Q: What does DFT-HSE06 give for orthorhombic strontium lutetium silver selenide (SrLuAgSe3) (space group Cmcm)?
A: The calculated band gap is 2.25 eV.

Q: What does DFT (LDA) give for trigonal RuAg intermetallic (space group P3m1) (cell parameters taken from RuIr)?
A: The calculated band gap is 0.00 eV.

Task: estimate the HSEsol+SOC result for tetragonal Ta2NbRu intermetallic (space group P4/mmm) ((100) in-plane biaxial strain of -2.25%).
Answer: calculated band gap 0.00 eV

Q: What does r²SCAN+rVV10+SOC give for trigonal ScAlPAs (space group P3m1)?
A: The calculated band gap is 1.61 eV.

Q: What does DFT-PBEsol give for orthorhombic WIr intermetallic (space group Cmmm)?
A: The calculated band gap is 0.00 eV.

Q: What does DFT-PBEsol give for SnO2 (space group I4/m) (on the lattice of PbO2)?
A: The calculated band gap is 0.77 eV.
Experimentally, unstrained SnO2 (P42/mnm) has a band gap of 3.5 eV (approximate).

Q: What does DD-RSH-CAM give for orthorhombic HCdOF (space group Pnma)?
A: The calculated band gap is 6.37 eV.

Task: estimate the SOGGA result for rhombohedral ordered ScSe0.5Te0.5 (space group R-3m).
Answer: calculated band gap 0.00 eV

Q: What does DFT-r2SCAN give for tetragonal AgIn2 intermetallic (space group P4/mmm)?
A: The calculated band gap is 0.00 eV.
As measured, AgIn2 (C16, I4/mcm) has a band gap of 0 eV (a metal, no gap).

Q: What does DFT-PBEsol give for cubic ordered Zr0.5Ti0.5Zn2 (space group F-43m) (+2.25% (001) biaxial strain, out-of-plane dimension fixed)?
A: The calculated band gap is 0.00 eV.

Task: estimate the DFT-r2SCAN result for Li2MgZnH6 (space group R3).
Answer: calculated band gap 2.81 eV

Task: estimate the evGW0@PBEsol result for monoclinic calcium metavanadate (space group C2/m).
Answer: calculated band gap 5.83 eV

Task: estimate the DFT-r2SCAN result for monoclinic barium bismuthate (space group C2/m) (+2% (001) biaxial strain, out-of-plane dimension fixed).
Answer: calculated band gap 0.27 eV

Task: estimate the DFT-HSE06 result for trigonal strontium calcium telluride (Sr2CaTe3) (space group P-3m1).
Answer: calculated band gap 2.40 eV

Task: estimate the DFT-PBEsol result for cubic Zn3Al intermetallic (space group Pm-3m).
Answer: calculated band gap 0.00 eV

Task: estimate the DFT-HSE06 result for cubic Zn3PdCu4 intermetallic (space group Im-3m).
Answer: calculated band gap 0.00 eV

Task: estimate the PBEsol+D3(BJ) result for wadsleyite-type zinc silicate.
Answer: calculated band gap 2.25 eV
As measured, Zn2SiO4 (willemite, R-3) has a band gap of 5.4 eV.

Task: estimate the EV93 result for tetragonal InSb2O4Br (space group P4/mmm).
Answer: calculated band gap 1.32 eV

Task: estimate the HSE12s result for NiIn2 (space group I4/mcm).
Answer: calculated band gap 0.00 eV

Task: estimate the DFT-HSE06 result for trigonal strontium silver selenide (SrAg2Se2) (space group P-3m1).
Answer: calculated band gap 1.46 eV

Q: What does DFT-HSE06 give for tetragonal SrPdAuAg intermetallic (space group I-4m2)?
A: The calculated band gap is 0.00 eV.

Task: estimate the DD-r²SCANH result for monoclinic strontium dialuminate (space group C2/c) (uniaxial [010] strain of +1%).
Answer: calculated band gap 7.67 eV
Measurements on SrAl4O7 (C2/c) find an optical gap of 5.11 eV (powder, doped with 15% Dy3+, combustion synthesis, UV absorption).

Task: estimate the DFT-HSE06 result for monoclinic PbGe2F6 (space group C2/m).
Answer: calculated band gap 4.32 eV

Task: estimate the DFT-r2SCAN result for tetragonal hafnium zirconium germanide (HfZrGe) (space group P4/nmm).
Answer: calculated band gap 0.00 eV

Q: What does DFT (LDA) give for Zr3S5Te (space group P3m1) (+3% uniaxial strain along [11-20])?
A: The calculated band gap is 0.00 eV.

Task: estimate the DFT-PBEsol result for cubic AuPbBi intermetallic (space group F-43m) (cell parameters taken from AuSnBi).
Answer: calculated band gap 0.00 eV

Task: estimate the DFT-PBEsol result for orthorhombic Zr4PdAu intermetallic (space group Cmmm).
Answer: calculated band gap 0.00 eV

Task: estimate the vdW-DF result for tetragonal hafnium tantalum nitride (HfTa2N) (space group P4/nmm).
Answer: calculated band gap 0.00 eV

Task: estimate the GW (G0W0 from PBE) result for trigonal ordered TlGaS1.5Te0.5 (space group P3m1) (under 0.5 GPa pressure).
Answer: calculated band gap 0.31 eV

Q: What does WC give for trigonal Sc2CuGa3 intermetallic (space group P3m1) (cell parameters taken from Sc2AuGa3)?
A: The calculated band gap is 0.00 eV.

Task: estimate the DFT-HSE06 result for trigonal silver aluminium sulfide (space group P3m1).
Answer: calculated band gap 2.84 eV
Measurements on AgAlS2 (I-42d) find a band gap of 3.13 eV (single crystal, room-temperature gap).

Task: estimate the evGW0@PBEsol result for cubic sodium lithium titanium sulfide (NaLi3TiS4) (space group P-43m).
Answer: calculated band gap 5.45 eV